## TiNb3Co8 (P-4m2)
PET-OMat-S (machine-learned potential) results
remark: without LO-TO splitting
top optical phonon: 357 cm-1

## rhombohedral K2CaC2O6 (#166), biaxial ε_∥ = -1%, (0001) plane
HSE06@PBE results
calculated band gap: 6.2 eV

## WMoS4, sheet, +0.75% uniaxial strain along a shortest lattice vector
GFN1-xTB (tight binding) results
hole mass (harmonic mean over directions): 1.137 m_e
energy relative to the unstrained cell: 0.509 meV/atom
uniaxial stress, positive in tension: 0.698 N/m

## monoclinic Pb6SeS5 (#12)
LDA results
volume: 25 Å³/atom

## trigonal In3P2As (#156)
LDA results
elastic constant C44: 27.85 GPa
Poisson's ratio (Hill average): 0.294
Vickers hardness (empirical estimate): 4.799 GPa
longitudinal speed of sound in a polycrystal: 4.593 km/s
transverse speed of sound in a polycrystal: 2.480 km/s
elastic Debye temperature: 279.0 K

## tetragonal Ni2Si (#139)
GGA-PBEsol results
density of states within about 0.2 eV of the Fermi level: 0.412 states/eV per atom
mean Fermi velocity: 6.457 10⁵ m/s

## rhombohedral Co3PtNi3 (#160), [0001] axis strained uniaxially by -2%
PET-OMat-S (machine-learned potential) results
energy relative to the unstrained cell: 4.763 meV/atom
uniaxial stress, positive in tension: -6.560 GPa

## tetragonal Ni2CuAl3 (#99), [001] axis strained uniaxially by +0.8%
GGA-PBEsol results
density of states within about 0.2 eV of the Fermi level: 0.350 states/eV per atom
energy relative to the unstrained cell: 0.329 meV/atom
uniaxial stress, positive in tension: 1.167 GPa

## NaInO2 (R-3m), +2.4% biaxial strain in the (0001) plane
GGA-PBEsol results
volume: 13 Å³/atom

## monoclinic Na2Zn2O3 (#14)
r²SCAN results
volume: 13 Å³/atom
expt.: volume = 12.91 Å³/atom (diffraction)

## monoclinic FePtGe2 (#4), (001) biaxial strain, ε_∥ = +2.4%, ε_⊥ = 0
r²SCAN results
largest spin moment on one atom: 2.487 μB

## rhombohedral CuAlSSe (#160)
LDA results
remark: doubtful: the gap is so narrow that the bands may be inverted
mean electron mass: 0.15 m_e